DFT results

ilmenite-type MgO$_{3}$Si
functional: B3LYP
a-axis lattice constant: 4.751 Å
c-axis lattice parameter: 13.643 Å
measured: a = 4.728, c = 13.559 Å (ilmenite type)

Rb4Ge(P2S6)2 [C2/c]
functional: GGA-PBE
a-axis lattice constant: 12.918 Å
lattice parameter b: 8.406 Å
c-axis lattice parameter: 24.268 Å
β angle: 101.68 degrees

gillespite I (BaFeO$_{10}$Si$_{4}$)
functional: revPBE
V/N: 15.2 Å3/atom
measured: volume 14.19 Å³/atom (diffraction)

BaGa$_{4}$Se$_{7}$ [No. 7]
functional: r2SCAN0
calculated direct band gap: 3.57 eV
measured: band gap 2.73 eV

L12 LaPd$_{3}$
functional: rev-vdW-DF2
V/N: 18.4 Å3/atom
measured: volume 18.98 Å³/atom (diffraction)

wulfenite (MoO$_{4}$Pb) [No. 88]
functional: revPBE+D3
remark: D3 may have made this false
static dielectric constant κ: 27.5
measured: static permittivity 34 (along a, 297.5 K)

NiSO4·H2O [C2/c]
functional: BEEF-vdW
Ni spin moment: 1.63 Bohr magnetons

rock salt AgCl [No. 225]
functional: r²SCAN
V/N: 21.3 Å3/atom
measured: volume 21.33 Å³/atom (diffraction)

CoF2 [P42/mnm]
functional: r2SCAN+D3
remark: D3 may have made this false
a-axis lattice constant: 4.650 Å
c-axis lattice parameter: 3.181 Å
measured: a = 4.7, c = 3.18 Å (rutile)

zircon-type EuO$_{4}$V, r2SCAN-optimized structure
functional: HISS
calculated band gap: 4.94 eV

magnetoplumbite-type Fe$_{12}$O$_{19}$Sr
functional: r2SCAN+rVV10
remark: with HSE06's ε∞
highest vibrational frequency at Γ including longitudinal-transverse optical splitting: 740 cm⁻¹

Cd$_{6}$Yb [No. 197]
functional: revPBE
V/N: 24.5 Å3/atom
measured: volume 22.76 Å³/atom (diffraction)

paraelectric ISSb, r2SCAN+rVV10 optimized structure
functional: G₀W₀@HSE06
calculated band gap: 2.59 eV
measured: optical gap 1.95 eV (paraelectric, 300 K, optical absorption edge)

monoclinic perovskite BiMnO$_{3}$ [No. 15]
functional: SCAN
V/N: 12.3 Å3/atom

EuGeKS$_{4}$ [No. 4]
functional: DFT-LDA
ΔH$_{f}$: -1.18 eV per atom

zincite (OZn)
functional: PBE0
remark: the highest polar mode's
zone-center transverse-optic mode frequency ω$_{TO}$: 398 cm⁻¹
measured: zone-centre TO phonon 407 cm⁻¹ (wurtzite, E1 (E perpendicular to c))